DFT results

formula & space group & system & experimental value & theory & remark & result \\
\hline
KMg4SbBi2 & P4/mmm & +2.4% uniaxial strain along [001], other dimensions held & - & PET-OMAD-S (machine-learned potential) & without LO-TO splitting & top zone-centre optical mode 254 1/cm \\
Cd₂Cs₂Po₂S & C2/m, no. 12 & +2% uniaxial deformation along [001] & - & DFT (LDA) & - & uniaxial stress (+ tensile, − compressive) 0.311 GPa \\
Al₂NP & P3m1, no. 156 & (112̄0) in-plane biaxial strain of -0.8% & - & DFT-r2SCAN & - & ε_⊥ (normal to the (112̄0) plane) 0.552 % \\
BaCl₂N₄Sr₃ & P1, no. 1 & - & - & DFT-PBEsol & - & B_0 46 GPa \\
AsAuC₂Ta₄ & P6̄m2, no. 187 & - & - & DFT-PBEsol & - & room-temperature resistivity 31 μΩ·cm \\
CrMo₃Ru₂ & R3̄m, no. 166 & (112̄0) in-plane biaxial strain of -1.2% & - & MACE-MPA-0 (machine-learned potential) & - & total energy per atom referenced to zero strain 5.320 meV atom⁻¹; mean in-plane stress σ_∥ (positive = tensile) -5.009 GPa \\
BeBr₃Cs & Cmc2₁, no. 36 & - & - & MS1 & - & conduction-band effective mass 0.40 m₀ \\
Al₂In & R3̄m, no. 166 & - & - & RPA@r2SCAN & - & heat of formation 0.3 eV per atom \\
CuFr₂Li₂Po₄Zn & C222, no. 21 & - & - & DFT-PBEsol & - & electronic density of states near the Fermi level (within about 0.4 eV) 0.410 states/eV per atom; maximum phonon frequency at Γ (simulation cell) 322.9 1/cm; energy relative to the composition-weighted average of FrLiZnPo₂ and FrLiCuPo₂ in their I4̄m2 forms 9.913 meV atom⁻¹ \\
As₂Ca₃PRbZn & Pmm2, no. 25 & - & - & DFT-PBEsol & - & heat of formation -0.7 eV per atom \\
NiAs-type MgTe & P6₃/mmc, no. 194 & - & MgTe (P63mc): volume 32.42 Å³/atom (diffraction) & DFT-PBEsol & - & mean atomic volume 26 Å³/atom \\
In3AsO4 & P63 & - & - & DFT-r2SCAN & - & mean atomic volume 20 Å³/atom \\
InNi₂Si₂ & I4/mmm, no. 139 & same cell size and shape as MgNi₂Si₂ & - & TM & - & electronic density of states near the Fermi level (within about 0.2 eV) 0.548 states/eV per atom \\
CaZn2P2 & P-3m1 & +3% uniaxial strain along [11-20] & - & optB88-vdW & - & total energy per atom referenced to zero strain 6.756 meV atom⁻¹; uniaxial stress (+ tensile, − compressive) 3.526 GPa \\
Al₂ScSi & Cmcm, no. 63 & - & - & DFT-PBEsol & - & B_0 95 GPa \\
HfTa2C2 & Immm & - & - & HSEsol & - & Θ_D (elastic) 469.9 K \\